DFT results

PET-OMat-S+D3(BJ) (machine-learned potential) run on Sc2YAl2N5 in R3m, no. 160 finished: volume = 10.6 Å³/atom
r2SCAN run on YAlC in Cmcm, no. 63 finished: electron-phonon coupling constant λ = 0.177, electrons' mean free path at 300 K = 20.26 nm
OFR2 run on ordered CuGa0.5Al0.5S2 in I-42m, no. 121 finished: volume = 18.2 Å³/atom
LDA run on BeTe in F-43m finished: bulk modulus = 65 GPa; vs experiment: bulk modulus = 66.8 GPa (zinc blende (B3), powder, 300 K)
r2SCAN run on Au3CuAg2 in C2/m, +1.5% uniaxial strain along [010] finished: lattice constant a = 9.038 Å, lattice constant b = 4.020 Å, lattice constant c = 5.737 Å, density = 14.60 g/cm³, mean distance to the nearest neighbour = 2.818 Å, shortest distance from Au to its first shell of neighbours = 2.809 Å
HSE06 run on CaLaPdAu in F-43m finished: energy of formation = -0.81 eV/atom
OFR2 run on CaLa2Te3 in P-3m1, no. 164, +1.8% shear, axes [0001] and [1-100] finished: computed band gap = 0.00 eV
PBEsol+U run on NiWO4 in P2/c, no. 13, +2% equibiaxial strain in (001), other strain components zero (remark: not the ground state) finished: largest spin moment on one atom = 1.784 μB; vs experiment: unstrained NiWO4 (P2/c): ordered moment = 2.25 μB (single crystal, for Ni, single-crystal neutron diffraction)
r2SCAN run on CuPd2 in I4/mmm, no. 139 finished: density = 11.03 g/cm³, mean distance to the nearest neighbour = 2.622 Å, lattice constant a = 2.734 Å, lattice constant c = 11.13 Å, mean distance from the Cu site to its 12 nearest neighbours = 2.659 Å
PET-OMat-S (machine-learned potential) run on Sc4ZrRh in P4/mmm finished: lowest optical phonon at the zone centre (negative if imaginary) = 63.39 cm⁻¹
HISS run on SrCaMgN6C6O6 in R3, no. 146 finished: computed band gap = 6.52 eV
HSE06 run on SrCaN4 in C2 (remark: without LO-TO splitting) finished: top optical phonon = 1664 cm-1
HSE06 run on Pt2Si in I4/mmm, no. 139 finished: density of states within about 0.2 eV of the Fermi level = 0.205 states/eV per atom, mean Fermi velocity = 12.61 10⁵ m/s
r2SCAN run on Ti7MnGe4 in C2/m, no. 12, under biaxial strain of +0.8% in the (001) plane (remark: without LO-TO splitting) finished: top optical phonon = 368 cm-1
HSE06 run on Y2PtCuAl4 in Amm2 finished: density of states within about 0.2 eV of the Fermi level = 0.206 states/eV per atom
r2SCAN run on Mn3Sn in P4mm finished: energy of formation = -0.07 eV/atom
LDA run on ZrTa2C in Cmmm finished: density of states within about 0.2 eV of the Fermi level = 0.549 states/eV per atom, mean Fermi velocity = 3.614 10⁵ m/s
PBEsol run on YScPdAg in Amm2, no. 38 finished: energy of formation = -0.55 eV/atom
LDA run on Ti4RuPd in P4/mmm, no. 123, -3% equibiaxial strain in (001), other strain components zero (remark: doubtful: the average over energy may be far from the value at the Fermi level itself, and can even change the other way) finished: density of states within about 0.2 eV of the Fermi level = 0.671 states/eV per atom
SevenNet-l3i5 (machine-learned potential) run on YZn2Ga2 in I4/mmm finished: bulk modulus = 81 GPa
PBEsol run on ordered Al0.5Ga0.5Sb0.25As0.75 in Pmm2, no. 25 finished: lowest optical phonon at the zone centre (negative if imaginary) = 53.39 cm⁻¹
TASK run on Ra3SrS4 in Cmmm, no. 65 (remark: doubtful) finished: mean electron mass = 0.47 m_e
optB88-vdW run on Li2TlAsI6 in R-3, no. 148, uniaxial [0001] strain of -1% finished: energy relative to the unstrained cell = 0.109 meV/atom, uniaxial stress, positive in tension = -0.106 GPa
HSE06 run on Ca2MgAl2Se6 in P1 finished: density = 3.178 g/cm³, mean distance to the nearest neighbour = 2.461 Å, lattice constant a = 7.439 Å, lattice constant b = 7.547 Å, lattice constant c = 7.712 Å, mean distance from Mg to its 4 nearest neighbours = 2.548 Å
r²SCAN+D3(BJ)+SOC run on Nb6WAl in Pm-3, no. 200 finished: volume = 17.2 Å³/atom
r²SCAN0 run on Na2InScS4 in P-3m1, no. 164 finished: volume = 20.6 Å³/atom
r2SCAN run on NbNi3Al4 in Pm, no. 6 finished: density of states within about 0.2 eV of the Fermi level = 0.677 states/eV per atom
MS-B86bl run on Zr2MgAl in Pmmm finished: computed band gap = 0.00 eV
mBJ run on LaMnSbO6 in P312, no. 149, under biaxial strain of -2% in the (10-10) plane finished: computed band gap = 3.46 eV
HSE06 run on SrPt2Hg3 in P6/mmm, no. 191 finished: volume = 22.7 Å³/atom
HSE06 run on CaWO4 in I4_1/a, no. 88, uniaxial [001] strain of +3% finished: lattice constant a = 5.229 Å, lattice constant c = 11.74 Å, density = 5.955 g/cm³, mean distance to the nearest neighbour = 1.895 Å, shortest distance from O to its first shell of neighbours = 1.780 Å, longest distance from O to its first shell of neighbours = 1.780 Å; vs experiment: unstrained CaWO4 (I41/a): density = 6.12 g/cm³ (293 K); unstrained CaWO4 (scheelite, I41/a): a = 5.24, c = 11.38 Å
AM05 run on Cd3Al3SbAs2Se3 in Cm (remark: doubtful: it includes the strain energy of another functional's geometry) finished: energy of mixing from CdAlAsSe and CdAlSbSe in the R3m structure = 0.125 meV/atom